With r2SCAN, we obtain for MnWCaP2 in I-4m2 (-1% uniaxial strain along [100]) a density of states within about 0.2 eV of the Fermi energy of 0.531 states/eV per atom, a spin polarization around the Fermi energy of 4.41 % and a maximum local spin moment of 3.191 μ_B.
With r2SCAN, we obtain for Cu4Ru2NbTa in Pmm2 (+2% uniaxial strain along [001]) a density of states within about 0.2 eV of the Fermi energy of 0.665 states/eV per atom, a ΔE vs. the undeformed cell of 2.112 meV per atom and a uniaxial stress σ (positive in tension) of 2.321 GPa.
Calculations on AlPdTcTi in F-43m with vdW-DF2 yield a density of states within about 0.2 eV of the Fermi energy of 0.197 states/eV per atom, an avg. Fermi velocity v_F of 2.651 10⁵ m/s, a G_VRH of 78.45 GPa, a Young's modulus E in the Hill approximation of 202.3 GPa, an elastic stiffness coefficient c11 of 264.0 GPa and an elastic stiffness coefficient c12 of 108.0 GPa.
Calculations on PdGeS4 in P2/m with LDA (remark: doubtful: it relaxed to a cell whose proportions differ from the given one's by over 8%) yield a density of states within about 0.2 eV of the Fermi energy of 0.130 states/eV per atom.
With MS2, we obtain for PtTa in Pm-3m (on the lattice of TaCo) a density of states within about 0.2 eV of the Fermi energy of 1.132 states/eV per atom and an avg. Fermi velocity v_F of 5.601 10⁵ m/s.
Calculations on AgSn in Pm-3m with r2SCAN yield a density of states within about 0.2 eV of the Fermi energy of 0.334 states/eV per atom and an avg. Fermi velocity v_F of 12.80 10⁵ m/s.
With LDA, we obtain for D019 Fe3Ge (+1.2% uniaxial strain along [0001]) a density of states within about 0.2 eV of the Fermi energy of 0.999 states/eV per atom, a spin polarization around the Fermi energy of -18.16 % and a maximum local spin moment of 1.971 μ_B. In experiments on unstrained Fe3Ge (hexagonal kagome, Mn3Sn type, P63/mmc), the ordered moment is 2 μB (for Fe).
With LAK, we obtain for NiIn4 in I4/mmm a density of states within about 0.2 eV of the Fermi energy of 0.409 states/eV per atom.
Calculations on GaHgLa in P6_3/mmc with r2SCAN yield a density of states within about 0.2 eV of the Fermi energy of 0.630 states/eV per atom.
Calculations on GeTa4C4Sn in I-4 with revTPSS yield a density of states within about 0.2 eV of the Fermi energy of 0.547 states/eV per atom.
With LDA, we obtain for CuCo2Ta3 in P4/mmm a density of states within about 0.2 eV of the Fermi energy of 0.942 states/eV per atom.
Calculations on Heusler Co2MnGe (+2% biaxial strain in the (111) plane) with rVV10 yield a density of states within about 0.2 eV of the Fermi energy of 0.330 states/eV per atom, an avg. Fermi velocity v_F of 4.934 10⁵ m/s, a spin polarization around the Fermi energy of 98.54 % and a maximum local spin moment of 2.977 μ_B. When unstrained Co2MnGe (Fm-3m) is measured, the ordered moment is 3.61 μB (for Mn, spin moment, neutron scattering).
Calculations on 6R-tantalum diselenide (+1% biaxial strain in the (0001) plane, other dimensions held) with r2SCAN+D3(BJ) yield a density of states within about 0.2 eV of the Fermi energy of 0.616 states/eV per atom, a ΔE vs. the undeformed cell of 2.793 meV per atom and a mean in-plane stress σ_∥ (positive = tensile) of 1.978 GPa.
With r2SCAN, we obtain for Pd3NiTe6 in R3m a density of states within about 0.2 eV of the Fermi energy of 0.397 states/eV per atom.
With PBEsol, we obtain for TiNbZn4 in F-43m (-1.5% biaxial strain in the (001) plane) a density of states within about 0.2 eV of the Fermi energy of 1.080 states/eV per atom, a ΔE vs. the undeformed cell of 6.169 meV per atom and a mean in-plane stress σ_∥ (positive = tensile) of -4.307 GPa.
With TM, we obtain for HfTi2Te6 in P-31m (-1.2% biaxial strain in the (0001) plane) (remark: doubtful: the average over energy may be far from the value at the Fermi level itself, and can even change the other way) a density of states within about 0.2 eV of the Fermi energy of 0.443 states/eV per atom.